First-principles data

Task: estimate the BEEF-vdW result for Zr2HgAl [P4/mmm, No. 123].
Answer: mean atomic volume 20.6 A^3/atom

Q: What does r2SCAN+rVV10 give for C3I3N3 [R-3c, No. 167]?
A: The mean atomic volume is 21.5 A^3/atom.

Task: estimate the DFT (r2SCAN) result for Cd5Se4Te [I4/mmm, No. 139].
Answer: mean atomic volume 24.1 A^3/atom

Q: What does PET-OMAD-S (machine-learned potential) give for Sc4PdAg3 [P4/mmm]?
A: The mean atomic volume is 18.8 A^3/atom.

Q: What does DFT (r2SCAN) give for SrScAuSe3 [P21/m, No. 11]?
A: The mean atomic volume is 24.3 A^3/atom.

Task: estimate the r2SCAN+rVV10 result for SnIn2Se4 [R3m, No. 160] (ordered R3m structure with 30% unlike-atom pairs).
Answer: mean atomic volume 25.9 A^3/atom

Task: estimate the r2SCAN+rVV10 result for Al7PSb6 [I-4m2, No. 119].
Answer: mean atomic volume 27.8 A^3/atom

Q: What does rev-vdW-DF2 give for YLuCl2Br4 [C2, No. 5] ((001) in-plane biaxial strain of +0.75%)?
A: The mean atomic volume is 32.9 A^3/atom.

Q: What does DFT-LDA give for C6H2Al2Cl2O4 [P-1]?
A: The mean atomic volume is 11.8 A^3/atom.

Task: estimate the DFT (r2SCAN) result for In2Ga4AlAs7 [R3m, No. 160].
Answer: mean atomic volume 24.4 A^3/atom

Q: What does MS-B86bl give for RbBaAs [P-62m]?
A: The mean atomic volume is 38.9 A^3/atom.

Q: What does r2SCAN+rVV10 give for Sc4CuO7 [C2/m]?
A: The mean atomic volume is 10.9 A^3/atom.

Task: estimate the DFT (r2SCAN) result for SrCaNi8Sn4 [I422, No. 97].
Answer: mean atomic volume 16.6 A^3/atom

Q: What does DFT (r2SCAN) give for PtAuIn3 [P2/m, No. 10]?
A: The mean atomic volume is 21.3 A^3/atom.

Q: What does MACE-MPA-0 (machine-learned potential) give for ZnSc2SnO6 [R3]?
A: The mean atomic volume is 12.0 A^3/atom.

Q: What does HSE06+D3 give for Zr2PtS6 [P-31m, No. 162] ((0001) in-plane biaxial strain of +1%)?
A: The mean atomic volume is 22.5 A^3/atom.

Task: estimate the AM05 result for V2C [P-3m1, No. 164].
Answer: mean atomic volume 10.6 A^3/atom
Experiment gives V2C (Pbcn) a volume of 10.99 Å³/atom (diffraction).

Q: What does DFT (r2SCAN) give for Pb2CdSSe2 [I4mm, No. 107]?
A: The mean atomic volume is 26.6 A^3/atom.

Task: estimate the DFT (r2SCAN) result for Zr5In2Ge [I4/mmm, No. 139].
Answer: mean atomic volume 21.1 A^3/atom

Task: estimate the DFT (PBEsol) result for Cd3MnS3Se [Amm2].
Answer: mean atomic volume 24.6 A^3/atom

Q: What does MACE-MPA-0 (machine-learned potential) give for AgHfNbC [P2/m]?
A: The mean atomic volume is 16.0 A^3/atom.

Task: estimate the SevenNet-0 (machine-learned potential) result for Cu2SnSiF12 [P-1, No. 2].
Answer: mean atomic volume 13.0 A^3/atom

Q: What does DFT (PBEsol) give for PdPt4 [C2/m, No. 12] (P = 4 GPa)?
A: The mean atomic volume is 14.7 A^3/atom.

Task: estimate the MACE-MPA-0 (machine-learned potential) result for Zr6PdGa [Pm-3, No. 200].
Answer: mean atomic volume 20.5 A^3/atom